Calculated properties

compound, space group, system, theory, remark, result, experimental value
USiO4, I41/a, -, MVS, -, net magnetic moment μ 0.3 Bohr magnetons per atom, -
Ag2Al2S3Se, C2, "P substituting for S (site 1 of 2), 1 in 12", GGA-PBEsol, -, net spin magnetic moment per cell 1 Bohr magnetons; maximum spin magnetic moment on a single atom 0.235 Bohr magnetons, -
Ba2In3Bi2, C2/m, "(100) surface, 17.3 Å film", GGA-PBEsol, -, calculated E_g 0.0 eV, -
Ti2HfC3, No. 139, -, MACE-MPA-0 (machine-learned potential), -, E_form -0.9 eV/atom, -
Sn2NiAuBa, -, "(100)-oriented slab, ≈9-Å-thick layer with the outermost Sn substituted by In, indices in the ordered crystal's lattice basis", GGA-PBEsol, -, average nearest-neighbor distance 2.749 angstrom; distance between the outermost atomic planes 7.420 angstrom; substituent–host NN distance in the slab 2.596 angstrom, -
(100) AlAg surface, No. 123, film thickness 12.8 Å, vdW-DF, -, "near-Fermi-level density of states (DOS, window half-width ≈ 0.2 eV) 0.327 states/eV per atom", -
YAuSi, P-6m2, "neutral Au vacancy, 36-atom cell", r2SCAN+SOC, -, "near-Fermi-level density of states (DOS, window half-width ≈ 0.4 eV) 0.517 states/eV per atom", -
ordered In0.8Al0.2Sb, No. 82, -, HSE, "doubtful: the k-mesh, or the interpolation on it, may be too coarse", calculated largest energy gap near the Fermi level 0.712 eV, -
Ga2Sr2Ge, No. 12, "neutral Vac_Ge, periodic cell with 30 atoms", HSE12s, -, "near-Fermi-level density of states (DOS, window half-width ≈ 0.4 eV) 0.396 states/eV per atom", -
TiNb5Mo6, Immm, "(001) surface, 13.5 Å film", vdW-DF3-opt2, -, "near-Fermi-level density of states (DOS, window half-width ≈ 0.2 eV) 0.969 states/eV per atom", -
CuHoS2, No. 62, -, GGA-PBEsol, not the ground state, cell volume per atom 20 A^3/atom, volume = 20.76 Å³/atom (diffraction)
ZnAgAu4Mg2, No. 123, "In_Mg (14-fold site), 1 in every 8 substituted", r²SCAN, -, ΔE_sub 0.8 eV, -
Pb5SrTe6, No. 162, -, GGA-PBEsol, -, B_0 41 GPa, -
Sn2MoNb5, No. 115, -, r²SCAN, -, "near-Fermi-level density of states (DOS, window half-width ≈ 0.4 eV) 0.966 states/eV per atom", -
MnNaRb2H6, No. 164, "neutral Vac_Mn, periodic cell with 60 atoms", r2SCAN+rVV10, "doubtful: differences from other cells or methods may come from unequal k-meshes, smearings or other settings", maximum spin magnetic moment on a single atom 2.571 Bohr magnetons, -
B20 AlPt, No. 198, "vanadium on the Pt site, 1 in every 16 substituted", GGA-PBEsol, -, "near-Fermi-level density of states (DOS, window half-width ≈ 0.4 eV) 0.256 states/eV per atom; spin polarization near the Fermi level 17.24 %; net spin magnetic moment per cell 3.067 Bohr magnetons; maximum spin magnetic moment on a single atom 2.111 Bohr magnetons", -
Rh4TiMg3, No. 123, "Cu_Rh, 1 in every 16 substituted", r²SCAN, -, "near-Fermi-level density of states (DOS, window half-width ≈ 0.4 eV) 0.331 states/eV per atom", -
AgPd14Nb, No. 123, "neutral Vac_Pd (site 3 of 5), 32-atom supercell, elemental reference states", HSE, doubtful: it includes the strain energy of another functional's geometry, defect formation enthalpy ΔH_f 1.6 eV, -
Zr2Pd2AlSb, I-42d, "(110) surface, 6.6 Å film", HSE, doubtful, work function φ 3.8 eV, -
(001) Au2RbPSe4 surface, No. 23, film thickness 13.1 Å, HISS, doubtful: it includes the strain energy of another functional's geometry, E_surf 0.1 J/m², -
Mn2Ni5Si, Pbam, -, GGA-PBEsol, -, "near-Fermi-level density of states (DOS, window half-width ≈ 0.4 eV) 0.617 states/eV per atom; spin polarization near the Fermi level -15.15 %; maximum spin magnetic moment on a single atom 3.285 Bohr magnetons", -
(001) InCo2Y surface, No. 51, film thickness 7.1 Å, HSE, -, calculated E_g 0.0 eV, -
Ta3TiRu4Ni4Pt4, Immm, -, r²SCAN, -, average distance d_avg from Ti to the 12 nearest atoms 2.698 angstrom, -
C38-type AlMnGe, -, "Ni_Ge, with 25% nickel", PBEsol+DMFT, -, highest long-lived on-site d-electron moment in the paramagnetic (PM) phase 1.946 Bohr magnetons; largest instantaneous d-shell magnetic moment 2.593 Bohr magnetons, -